Simulation summary

MnFeNi₆ (space group P4/mmm), biaxial ε∥ = +1.5%, (100) plane by MEAM (force field) => atomic volume 11.4 Å^3/atom
K₂TaSbO₆ (space group P4/mmm) by DFT-PBEsol (remark: doubtful) => hole effective mass (harmonic mean over directions) 1.211 m_0
Mn₂AuZn (space group P4/mmm) by DFT (LDA) => atomic volume 13.7 Å^3/atom
GeSe (germanium monoselenide) (space group P6₃/mmc) by SCAN (remark: doubtful: it includes the strain energy of another functional's geometry) => E − E_rocksalt 81.38 meV per atom
GaAl₂ (space group P3̄m1), biaxial ε∥ = +1.2%, (0001) plane by DFT-PBEsol => atomic volume 16.8 Å^3/atom
Mn2PtNi5 (space group Pmmm) by DFT-PBEsol => atomic volume 11.4 Å^3/atom
CdHg2Se3 (space group Imm2) by DFT-PBEsol (remark: doubtful) => Voigt–Reuss–Hill shear modulus 13.74 GPa, Hill Young's modulus EH 37.86 GPa, Poisson's ratio νH in the Hill approximation 0.378, aggregate compressional wave velocity VP 3.114 km s⁻¹, polycrystalline transverse sound velocity 1.379 km s⁻¹, ΘD (elastic) 151.3 K
CsCl-type RuSi (space group Pm-3m), +3% biaxial strain in the (110) plane, other dimensions held by DFT-r2SCAN (remark: without LO-TO splitting) => highest Γ-point phonon frequency 219 cm^-1
KMnBi (space group P4/nmm) by DFT-r2SCAN => net magnetic moment μ 0.00 μ_B/atom
cubic lanthanum titanium trioxide (space group Pm3̄m), biaxial ε∥ = -1.2%, (001) plane by DFT-PBEsol => atomic volume 11.8 Å^3/atom; vs observed: unstrained LaTiO3 (Pm-3m): volume = 12.05 Å³/atom (diffraction)
Sr₂ZrHfO₆ (space group Fm3̄m) by DFT-PBEsol => enthalpy of formation -3.35 eV atom⁻¹
GeSi₉ (space group R3m) by SevenNet-0 (machine-learned potential) (remark: without LO-TO splitting) => highest Γ-point phonon frequency 411 cm^-1
Y2NiSiS6 (space group P4/mmm) by DFT-PBE => density of states within about 0.2 eV of the Fermi energy 0.368 states/eV per atom
rock-salt niobium(IV) carbide, biaxial ε∥ = +2.4%, (001) plane by DFT-PBE => atomic volume 11.7 Å^3/atom; vs observed: unstrained NbC (Fm-3m): volume = 11.16 Å³/atom (diffraction)
SnSi₂Ge₃ (space group P3m1), uniaxial ε_[0001] = +1%, ε⊥ = 0 by GFN1-xTB (tight binding) (remark: without LO-TO splitting) => highest Γ-point phonon frequency 338 cm^-1
CdS (cadmium(II) sulfide) (space group P6₃/mmc), biaxial ε∥ = +1%, (112̄0) plane by DFT-PBE => relative change in the (112̄0) interplanar spacing -1.083 %